First-principles data

ordered Hf0.75Ti0.25O2 (space group P-1) was studied in r2SCAN meta-GGA, where its mass density equals 8.84 g/cm³, its decomposition energy (negative if stable) equals 27 meV per atom and its energy of cohesion equals 7.53 eV atom⁻¹. Within r2SCAN meta-GGA, the (001) surface of Ti3SnO8 (space group P2) (against: GaAs) is found to have a semi-local DFT ionization potential (IP) of 7.47 eV and an EA (semi-local DFT) of 4.62 eV. Within r2SCAN meta-GGA, La2NCl (space group R-3m) is found to have a volume per atom of 22.0 Å³ per atom. Within r2SCAN+rVV10, LaTl2Bi2 (space group Cmcm) is found to have a volume per atom of 31.9 Å³ per atom. Ga4CdSb4S (space group R3m) was studied in HSE06 hybrid DFT, where its theoretical direct gap E_g^dir equals 0.76 eV. Within the study of a defect (r2SCAN+rVV10, against HSE06's band edges), Pd on Ag's site in Ag2CdSnSeS3 (space group Cm) is found to have a defect formation energy for a midgap Fermi level, minimized over the allowed atomic chemical potentials of 1.12 eV. Within HSE06+D3, BaCu2Te2 (space group Pnma) is found to have a formation energy of -0.96 eV atom⁻¹. Al3Ru4B2 (space group P4/mmm) was studied in r2SCAN meta-GGA, where its volume per atom equals 11.7 Å³ per atom. Within r2SCAN meta-GGA, BiSb3Se6 (space group P21/m) is found to have a high-frequency dielectric constant ε_∞ (r2SCAN) of 15.01. Within r2SCAN+U, dolomite (CaMgC2O6) is found to have a theoretical direct gap E_g^dir of 6.24 eV. Zr2HfN (space group C2221) was studied in r2SCAN meta-GGA, where its mass density equals 8.64 g/cm³, its decomposition energy (negative if stable) equals 2 meV per atom, its energy of cohesion equals 6.68 eV atom⁻¹ and its density of states at the Fermi energy equals 0.34 per eV per atom. Within HSE06 hybrid DFT, CuBi2KS4 (space group Cmc21) is found to have a theoretical electronic band gap of 1.50 eV. Within DD-RSH-CAM with spin-orbit coupling, BiAgO2 (space group P21/m) is found to have a theoretical DD-RSH-CAM E_g(min. direct) − E_g(fundamental) of 0.46 eV. Within r2SCAN+U, V5W3O20 (space group P1) (remark: the magnetic order is undecided) is found to have a site magnetic moment (max.) of 0.69 Bohr magnetons, a μ_0M_s of 0.10 T and an energy by which FM order is favored over the best competing order of 0.0 meV per magnetic atom. Within r2SCAN meta-GGA, CdY2S4 thiospinel is found to have a theoretical electronic band gap of 1.57 eV. Within r2SCAN meta-GGA, ZnCuNi3La (space group P2/m) is found to have a minimum site-exchange energy of two unlike atoms of 0.00 eV. Ru (100) (space group Fm-3m) (sites: 2) was studied in the study of adsorption in the RPA (on RPBE's orbitals and structures), where its RPA energy of atop CO relative to its most stable non-atop site equals -0.10 eV. Al5Sb3Te3 (space group Cm) was studied in r2SCAN meta-GGA, where its bulk elastic modulus equals 40 GPa. HgBeSi2N4 (space group I-4) was studied in r2SCAN meta-GGA, where its theoretical direct gap E_g^dir equals 3.03 eV. Within r2SCAN meta-GGA, Ag2GeS3 (space group Cmc21) is found to have a high-frequency dielectric constant ε_∞ (r2SCAN) of 7.19. IrMn2 (space group P4/mmm) was studied in r2SCAN meta-GGA, where its shear modulus equals 102 GPa and its Young's modulus E equals 251 GPa. Within r2SCAN meta-GGA, SnAu2BaS4 (space group C2221) is found to have a volume per atom of 26.1 Å³ per atom. Within r2SCAN meta-GGA, Cu3Y2 (space group Cmcm) is found to have a net magnetic moment μ of 0.00 μB/atom. SrZnF4 (space group I41/a) was studied in r2SCAN meta-GGA, where its shear modulus equals 20 GPa and its Young's modulus E equals 54 GPa. Within HSE06 hybrid DFT, Ba3Lu4O9 (space group R3) is found to have a theoretical direct gap E_g^dir of 5.07 eV, a theoretical band gap in the presence of spin-orbit coupling of 5.04 eV, a mass density of 8.03 g/cm³ and a decomposition energy (negative if stable) of -9 meV per atom. In the lab, it shows a band gap of 5.64 eV (powder, diffuse reflectance). Within r2SCAN meta-GGA, PtCuAsS2 (010) (space group Cmc21) is found to have a specific surface energy of 0.54 J m-2. ordered Hg0.75Zn0.25Te (space group I-42m) was studied in HSE06+D3, where its formation energy equals -0.28 eV atom⁻¹. Bi16Ge16RuTe47 (space group P1) was studied in r2SCAN+rVV10, where its shear modulus equals 12 GPa and its Young's modulus E equals 30 GPa. Cu3NaO2 (010) (space group Ibam) was studied in the study of adsorption in HSE06 (starting from r2SCAN's structures), where its ΔE_ads(CO) at the HSE06 level equals -0.45 eV. Al3LuC3 (space group P63/mmc) was studied in r2SCAN meta-GGA, where its volume per atom equals 12.1 Å³ per atom. Within r2SCAN meta-GGA, GaTi4N3 (space group P63/mmc) is found to have a shear modulus of 158 GPa and a Young's modulus E of 382 GPa. hexagonal Ta2N (11-21) (space group P-31m) was studied in r2SCAN+rVV10, where its specific surface energy equals 2.77 J m-2.